Simulation summary

Experimentally, Nb (Im-3m) has a volume of 18.07 Å³/atom (diffraction).
Task: estimate the AM05 result for body-centered cubic Nb.
Answer: mean atomic volume 17.5 A^3/atom

Task: estimate the PBE result for Ce1 Co4 Si4 Y1 (space group C2/m, no. 12) (+1% equibiaxial strain in (001)).
Answer: mean atomic volume 15.2 A^3/atom

Experiment gives NaNbO2 (P63/mmc) a volume of 11.01 Å³/atom (diffraction).
Q: What does PBE give for NaNbO2 (space group P3m1)?
A: The mean atomic volume is 11.6 A^3/atom.

Q: What does PET-OMat-S (machine-learned potential) give for O4 Ta1 V1 (space group I4₁md, no. 109) (+2% equibiaxial strain in (001))?
A: The mean atomic volume is 11.8 A^3/atom.

Q: What does PBE give for As3 Cs1 Hg4 (space group P4/mmm, no. 123)?
A: The mean atomic volume is 29.3 A^3/atom.

Task: estimate the PBE+D3 result for Ag4 In2 Sb1 Sn1 (space group Pmm2, no. 25) (at 6 GPa).
Answer: mean atomic volume 20.3 A^3/atom

Task: estimate the Stillinger-Weber (force field) result for Cd4 Hg1 S5 (space group R3m, no. 160).
Answer: mean atomic volume 24.9 A^3/atom

Measurements on unstrained Ba2H3NO6 (P-62m) find a volume of 13.09 Å³/atom (150 K, diffraction).
Task: estimate the PBE+D4 result for Ba2H3NO6 (space group P-62m) (+2% uniaxial strain along [0001]).
Answer: mean atomic volume 13.8 A^3/atom

Task: estimate the PW91 result for Au1 Cu1 Sn2 (space group P3̄m1, no. 164).
Answer: mean atomic volume 21.6 A^3/atom

Q: What does PBE+D3(BJ) give for Re2 S5 Ta2 Te3 (space group Cm, no. 8)?
A: The mean atomic volume is 20.3 A^3/atom.

Task: estimate the r2SCAN result for Ga1 In3 Se2 Te2 (space group F222, no. 22) (at 4.5 GPa).
Answer: mean atomic volume 26.2 A^3/atom

Experimentally, HfN (Fm-3m) has a volume of 11.53 Å³/atom (diffraction).
Q: What does SCAN give for rocksalt HfN?
A: The mean atomic volume is 11.4 A^3/atom.